Calculated properties

compound & space group & system & theory & remark & result & expt. \\
\hline
Al$_7$P$_4$Sb$_3$ & #146 & ε$_{biax}$ = -2% in the (11$\bar{2}$0) plane & HSE06 & - & m$_e$* 0.31 m_e & - \\
MnZn$_3$Te$_4$ & #160 & ↑↑↓ & HSE06 & doubtful: the k-mesh, or the interpolation on it, may be too coarse & energy relative to the ferromagnetically initialized state -6.189 meV per Mn atom & - \\
MgCoAl$_4$O$_8$ & #216 & - & PBEsol & - & m$_e$* 2.89 m_e & - \\
C$_5$H$_3$Br$_2$N & #42 & - & r2SCAN+rVV10 & doubtful & m$_e$* 2.27 m_e & - \\
TaNbN & #129 & - & LDA & doubtful: it includes the strain energy of another functional's geometry & heat of formation -0.96 eV/atom & - \\
CsCuBr$_3$ & #139 & uniaxial [001] strain of +0.8% & PBEsol & - & calculated electronic band gap 0.15 eV & unstrained CsCuBr3 (orthorhombic, face-sharing octahedral dimers, C2221): band gap 1.8 eV (powder, 300 K, diffuse reflectance UV-Vis) \\
ordered RuOI$_{1.5}$Br$_{0.5}$ & #5 & - & rev-vdW-DF2 & - & volume per atom 23.4 Å3/atom & - \\
CoIr$_3$ & #221 & - & PBEsol+DMFT & - & maximum long-time d-shell magnetic moment in the paramagnetic phase 0.418 Bohr magnetons; instantaneous d-shell moment (maximum over sites) 1.536 Bohr magnetons; quasiparticle mass renormalisation 1.218 & - \\
Mg$_5$Sn$_2$ & #12 & - & PET-OMAD-S (machine-learned potential) & - & heat of formation -0.13 eV/atom & - \\
Nb$_4$Ga$_2$BC & #149 & - & PBEsol & - & N(E) within ~0.4 eV of E$_F$ 0.362 states/eV per atom & - \\
CClN & Pmmn & at 4.5 GPa & LDA & - & lowest q = 0 optical phonon frequency ν$_{opt}$ (minus sign if imaginary) 114.9 cm-1 & - \\
Na$_2$PbHfSe$_4$ & #10 & - & SCAN+rVV10 & - & volume per atom 24.8 Å3/atom & - \\
MgFe$_2$B$_2$ & #139 & - & r2SCAN & - & net spin moment 0.00 Bohr magnetons per atom & - \\
ordered In$_{0.625}$Ga$_{0.375}$As & #25 & - & PBEsol & - & heat of formation -0.22 eV/atom & - \\
Al$_5$SiS$_4$ & #87 & 12 GPa & PET-MAD-S 1.6 (machine-learned potential) & - & volume per atom 15.0 Å3/atom & - \\
Sr$_2$ScNbO$_6$ & #87 & - & PBEsol & - & heat of formation -3.23 eV/atom & - \\
RhCuAl & #69 & - & r2SCAN & - & N(E) within ~0.2 eV of E$_F$ 0.355 states/eV per atom & - \\
PdAg4Zn4 & I4/mmm & - & r2SCAN & - & density 9.542 g/cm3; average nearest-neighbor distance ⟨d$_{NN}$⟩ 2.720 Å; unit cell dimension a 8.668 Å; lattice constant c 3.703 Å; avg. NN distance at the Pd site (12 neighbors) 2.754 Å & - \\
PdCo$_6$Sn$_4$ & #156 & - & r2SCAN & - & N(E) within ~0.4 eV of E$_F$ 0.606 states/eV per atom; spin polarisation in the vicinity of the Fermi level -47.23 %; largest on-site spin moment 1.955 Bohr magnetons & - \\
CsSmO2 & R-3m & - & HSE06 & - & largest on-site spin moment 5.004 Bohr magnetons & - \\
Mo$_2$IrPt$_5$ & #38 & ε$_{biax}$ = -2% in the (001) plane & PBEsol & - & N(E) within ~0.2 eV of E$_F$ 0.888 states/eV per atom; E(ε) − E(0) 20.58 meV atom⁻¹; direction-averaged in-plane stress σ$_{ip}$ (positive for tension) -11.18 GPa & - \\
NaAuH2S2 & Pm & on the lattice of NaAgH2S2 & PBEsol & doubtful & hole conductivity effective mass (directional harmonic mean) 0.928 m_e & - \\
CoFe7B4 & Amm2 & - & PET-OMat-S (machine-learned potential) & - & volume per atom 9.0 Å3/atom & - \\
L12 Pt$_3$In & - & uniaxial [110] strain of +1.6% & OFR2 & - & N(E) within ~0.2 eV of E$_F$ 0.744 states/eV per atom; ⟨v$_F$⟩ 4.009 10⁵ m/s; E(ε) − E(0) 2.318 meV atom⁻¹; σ$_{uniaxial}$ (tensile > 0) 2.793 GPa & - \\
IrSi & #59 & - & HSE06 & - & N(E) within ~0.2 eV of E$_F$ 0.297 states/eV per atom; ⟨v$_F$⟩ 7.407 10⁵ m/s & - \\
IrZn$_2$Cu$_4$ & #160 & - & PET-OMat-S (machine-learned potential) & without LO-TO splitting & highest-frequency Γ mode without LO–TO splitting 244 cm-1 & - \\
ordered Zr$_{0.5}$Ti$_{0.5}$PdSi & #160 & (11$\bar{2}$0) biaxial strain, ε$_∥$ = +2.4%, ε$_⊥$ = 0 & r2SCAN+rVV10 & - & calculated electronic band gap 0.69 eV & - \\
CoPt6Sn & P4/mmm & - & PBEsol+SOC & - & net spin moment 0.41 Bohr magnetons per atom & - \\
AgHF$_2$ & #194 & ε$_{biax}$ = +1.6% in the (0001) plane & WC & - & m$_e$* 0.58 m_e & - \\
ordered Mg$_{0.4}$Zn$_{0.6}$S$_{0.2}$Te$_{0.8}$ & #160 & - & PET-MAD-S 1.6 (machine-learned potential) & - & bulk modulus B 44 GPa & - \\
Hf$_4$TiMo & #38 & 8 GPa & HSE06 & - & volume per atom 19.4 Å3/atom & - \\
ordered K$_{0.5}$Rb$_{0.5}$UO$_3$ & #225 & ε = +3% along [111], all other strain components zero & HSE06 & - & calculated electronic band gap 3.40 eV & - \\